Calculations on Bi₄TeSO₁₂ (C222, #21) with r2SCAN yield a cell volume per atom of 14.0 Å³ per atom.

Calculations on Zn4SSe2Te (I-42m) (-1% uniaxial strain along [001]) with PBEsol yield a cell volume per atom of 22.7 Å³ per atom.

With PBEsol, we obtain for Ba₂HfZrO₆ (Fm-3m, #225) (at 20 GPa) a cell volume per atom of 13.2 Å³ per atom.

Experiment gives As2Se3 (P21/c) a volume of 25.93 Å³/atom (diffraction). Calculations on As2Se3 (P-3m1) with vdW-DF2 yield a cell volume per atom of 27.1 Å³ per atom.

Calculations on BaSrCu₂As₂ (P-3m1, #164) with HSE06 yield a cell volume per atom of 23.9 Å³ per atom.

With rSCAN, we obtain for IrRhCdPb (F-43m, #216) a cell volume per atom of 17.4 Å³ per atom.

Calculations on CdZn₃Se₃Te (R3m, #160) with Stillinger-Weber (force field) yield a cell volume per atom of 25.3 Å³ per atom.

Calculations on GaAl₃P₂Sb₂ (R3m, #160) with PET-MAD-S 1.6 (machine-learned potential) yield a cell volume per atom of 24.7 Å³ per atom.

With HSE06+D3, we obtain for F (Cmce) (remark: doubtful: two programs disagree under rVV10) a cell volume per atom of 15.6 Å³ per atom.

In the lab, unstrained CuAlS2 (I-42d) shows a volume of 18.57 Å³/atom (diffraction). With GAM, we obtain for CuAlS₂ (copper aluminum sulfide) (P6₃/mmc, #194) (+1.2% uniaxial strain along [11-20]) a cell volume per atom of 19.2 Å³ per atom.

Calculations on Co₂Fe₃ (C2/m, #12) (-1.2% biaxial strain in the (001) plane) with MEAM (force field) yield a cell volume per atom of 11.3 Å³ per atom.

With r2SCAN, we obtain for Ti₃Ir₂ZnGa₂Al (Amm2, #38) a cell volume per atom of 15.0 Å³ per atom.

Calculations on L12 Au3Ni (Pm-3m) with r2SCAN yield a cell volume per atom of 15.8 Å³ per atom.

Calculations on AlBP₂ (R3m, #160) (+2% uniaxial strain along [0001]) with LDA yield a cell volume per atom of 15.7 Å³ per atom.

With PBEsol, we obtain for Gd₂Co₅IrPt₄ (Immm, #71) a cell volume per atom of 15.6 Å³ per atom.

With r2SCAN, we obtain for BaCa2Se2S (Imm2) a cell volume per atom of 28.8 Å³ per atom.